Calculated properties

* ordered In0.4Ga0.4Al0.2P (#119), on the lattice of In2Ga2AlAs5: HSE calculated E_gap 1.5 eV
* rutile titanium(IV) oxide (#136): r²SCAN lowest optical phonon frequency at Γ (imaginary shown as negative) 76.82 cm⁻¹
* As1 Te2 (#12): PET-OMat-S (machine-learned potential) cell volume per atom 30 Å3/atom
* L12 FeCu3 (Pm-3m): HSE12 (remark: not the ground state) magnetic moment per atom 0.8 μB per atom
* Ag1 Br2 Na1 (#166): r²SCAN total (electronic + ionic) dielectric constant 9
* As3 Be1 Cd1 Sb1 Sn2 (#8): GGA-PBEsol formation energy from the elements -0.1 eV per atom
* ordered Cd0.125Hg0.5Zn0.375Te (#156): r²SCAN mass density 6.736 g/cc, mean distance to the closest neighbouring atom 2.750 angstrom, cell parameter a 4.509 angstrom, cell parameter along the c axis 29.85 angstrom, mean bond length between the Te site and its 4 nearest neighbours 2.776 angstrom
* ordered Sc0.25Ga0.5Al0.25N (#25): SevenNet-0 (machine-learned potential) (remark: without LO-TO splitting) ω_max(Γ) 690 cm⁻¹
* Au1 Mg1 Zn1 (#74): PET-OMat-S (machine-learned potential) lowest optical phonon frequency at Γ (imaginary shown as negative) 21.49 cm⁻¹
* CsK3AuCl3 (Pm-3m): GGA-PBEsol (remark: without LO-TO splitting) ω_max(Γ) 155 cm⁻¹
* BaSr2BPO3 (P63mc): r²SCAN mass density 4.162 g/cc, mean distance to the closest neighbouring atom 2.073 angstrom, cell parameter a 5.335 angstrom, cell parameter along the c axis 13.02 angstrom, average nearest-neighbor distance around Sr (CN = 3) 2.581 angstrom, average nearest-neighbor distance around Ba (CN = 3) 2.723 angstrom
* Al1 Cu2 Ti1 (#225), -1% biaxial strain in the (110) plane: r²SCAN cell volume per atom 13 Å3/atom [experimental value: unstrained Al1 Cu2 Ti1 (Fm-3m): volume 13.66 Å³/atom (diffraction)]
* Cl4 In1 O1 Os1 (#12): r2SCAN+rVV10 lowest optical phonon frequency at Γ (imaginary shown as negative) 30.84 cm⁻¹
* As1 P1 Pd1 Rb2 (#11), +2.4% biaxial strain in the (001) plane, other dimensions held: r²SCAN lowest optical phonon frequency at Γ (imaginary shown as negative) 36.43 cm⁻¹, ⟨ε∞⟩ 6.360, static refractive index n(0) averaged over directions 2.522
* Rb2ZnCl4 (I4/mmm): LDA Debye temperature derived from elastic moduli 201.3 K
* Cu2 Mg1 Sc1 (#225): HSE density of states within about 0.2 eV of the Fermi energy 0.526 states/eV per atom, mean carrier speed at the Fermi energy 6.405 10⁵ m/s
* As3 B1 Ga1 In1 (#44): HSEsol calculated direct band gap 0.672 eV
* Au1 B1 Nb1 (#189): GGA-PBEsol bulk elastic modulus 241 GPa
* hP12-WB2 (P63/mmc): SevenNet-l3i5 (machine-learned potential) lowest optical phonon frequency at Γ (imaginary shown as negative) 56.19 cm⁻¹
* 2Ha-tantalum(IV) selenide, +1.6% uniaxial strain along [1-100]: rVV10 lowest optical phonon frequency at Γ (imaginary shown as negative) 15.07 cm⁻¹
* C1 Nb1 V1 (#160): SOGGA density of states within about 0.2 eV of the Fermi energy 0.832 states/eV per atom, mean carrier speed at the Fermi energy 2.765 10⁵ m/s, direction-averaged Drude plasma frequency 3.891 eV, free-carrier plasma energy in the ab plane 3.778 eV, intraband plasma frequency ωp (E ∥ c) 4.108 eV, ⟨ρλ⟩ (orientational average) 9.954 10⁻¹⁶ Ω m²
* Ga1 Ir2 Sn1 Sr2 (#99): PET-OMAD-S (machine-learned potential) (remark: without LO-TO splitting) ω_max(Γ) 212 cm⁻¹
* Ba3 O9 Sc4 (#148), +1.5% biaxial strain in the (11-20) plane: r²SCAN lowest optical phonon frequency at Γ (imaginary shown as negative) 49.12 cm⁻¹, ⟨ε∞⟩ 4.307, static refractive index n(0) averaged over directions 2.075
* O5 Sc2 Se1 Sr3 (#123): B3PW91 calculated E_gap 4.6 eV